MS2 run on ScInAlN₃ (P3m1, no. 156), (0001)-plane biaxial strain: +1%, cell clamped out of plane finished: calculated direct band gap = 2.659 eV
PBE+U run on ScBi2FeO6 (R3) finished: total magnetic moment per atom = 0.50 μ_B/atom
revPBE run on YZnIn (Imma, no. 74) finished: DOS within ~0.2 eV of E_F = 0.823 states/eV per atom
GLLB-SC run on Mg₃S₂Se (P-3m1, no. 164) finished: calculated E_g = 4.24 eV
optB88-vdW run on InAl₃N₄ (Cm, no. 8), +3% strain along [010], no Poisson relaxation finished: calculated direct band gap = 2.345 eV
PBE run on NiAs-type MoN (P6₃/mmc, no. 194), (10-10)-plane biaxial strain: +0.75% finished: DOS within ~0.2 eV of E_F = 0.490 states/eV per atom, avg. Fermi velocity v_F = 6.709 10⁵ m/s, E(ε) − E(0) = 2.430 meV atom⁻¹, mean biaxial stress (tension positive) = 5.304 GPa
LDA run on RuPdZnPb (P4mm, no. 99), (001)-plane biaxial strain: +1.6% finished: DOS within ~0.2 eV of E_F = 0.439 states/eV per atom, avg. Fermi velocity v_F = 4.793 10⁵ m/s, E(ε) − E(0) = 5.437 meV atom⁻¹, mean biaxial stress (tension positive) = 3.503 GPa
BLYP run on TlPbI₂Br (P4/mmm, no. 123), P = 6 GPa finished: V/N = 41.2 A^3/atom
HSE06@PBE run on Zr₃N₂O₃ (Cmc2₁, no. 36) finished: calculated E_g = 4.27 eV
PBE run on C15 Be₂Ti, P = 9 GPa finished: total magnetic moment per atom = 0.37 μ_B/atom
LDA run on YSc₂InN₄ (R3m, no. 160), (0001)-plane biaxial strain: -2.4% finished: calculated E_g = 0.43 eV
PBE run on MgZnO2 (P-4m2), -0.75% biaxial strain in the (001) plane finished: relative change in the (001) interplanar spacing = 1.124 %
PBE run on Cu₃NbS₂Te₂ (Cmm2, no. 35) finished: V/N = 22.9 A^3/atom
EAM (force field) run on Mo₅Ag (P2/m, no. 10) finished: lowest q = 0 optical phonon frequency ν_opt (minus sign if imaginary) = 84.97 cm-1
LAK run on TiWMoNi (F-43m, no. 216) finished: DOS within ~0.2 eV of E_F = 1.232 states/eV per atom, avg. Fermi velocity v_F = 2.744 10⁵ m/s
PET-MAD-S 1.6 (machine-learned potential) run on MnP-type NiSi, (001)-plane biaxial strain: +2% finished: V/N = 12.1 A^3/atom; vs measured: unstrained NiSi (Pnma): volume 12.09 Å³/atom (diffraction)
HSE06@PBE run on W₂MoS₃Se₃, 2D sheet, uniaxial strain of +1.2% in the sheet plane, transverse to the shortest primitive vector finished: calculated E_g = 2.28 eV
Stillinger-Weber (force field) run on Cd₃ZnSe₄ (P3m1, no. 156), uniaxially strained by +1.5% along [11-20] finished: E(ε) − E(0) = 1.560 meV atom⁻¹, axial stress under uniaxial loading (tensile positive) = 1.268 GPa
SevenNet-l3i5+D3(BJ) (machine-learned potential) run on YAlN₂ (P3m1, no. 156) finished: c44 = 24.76 GPa, ν (Hill average) = 0.366, speed of sound (longitudinal, polycrystalline) = 6.765 km/s, polycrystalline transverse sound velocity = 3.107 km/s, elastic Debye temperature θ_D = 430.2 K
PBE run on Nb₂TiRuO₈ (P2/m, no. 10) finished: formation energy = -2.36 eV atom⁻¹
r2SCAN run on fluorite-type SrF₂, (001)-plane biaxial strain: -0.75% finished: calculated E_g = 7.66 eV
PBEsol run on Zr₅CuPb₃ (P6₃/mcm, no. 193) finished: V/N = 21.7 A^3/atom
rSCAN run on SiSSe (P3m1, no. 156) (remark: doubtful: it includes the strain energy of another functional's geometry) finished: formation energy = -0.46 eV atom⁻¹
LDA run on HfSiC2 (R3m), +1.12% shear strain between [11-20] and [1-100] finished: lowest q = 0 optical phonon frequency ν_opt (minus sign if imaginary) = 124.0 cm-1